First-principles data

L12 Ag₃Mg by PET-OMAD-S (machine-learned potential) -> volume 16.9 Å³/atom [observed: volume 17.34 Å³/atom (diffraction)]
HfPtSSe3 in Pm, sheet, 2 layers by PBE+D3(BJ) (remark: doubtful) -> electron affinity 4.72 eV
orthorhombic ordered Si₀.₅Ge₀.₅ in Pmma, (100) slab, H-terminated 9.9 Å slab by optB86b-vdW -> ionization potential 4.68 eV
Cu2GaInO4 in P-3m1, neutral Cu vacancy, 32-atom cell, from the pure elements by PET-OMat-S (machine-learned potential) -> formation energy 0.87 eV
InScZnO4 in R3m, neutral F interstitial, 28-atom cell by HSE -> calculated widest gap near the Fermi level 3.236 eV, calculated gap between filled and empty levels 0.000 eV
monoclinic S₇SeSn₃Ti in Cm, neutral tin vacancy defect (next to 6 S), supercell size: 24 atoms, reference: pure elements by GGA-PBEsol -> formation energy 1.98 eV
monoclinic Cl₂La₂P₂Sr in Cc by HSE -> calculated widest gap near the Fermi level 1.775 eV, calculated gap between filled and empty levels 1.775 eV
monoclinic Si₄TaZr in Pm by MACE-MPA-0 (machine-learned potential) -> volume 15.7 Å³/atom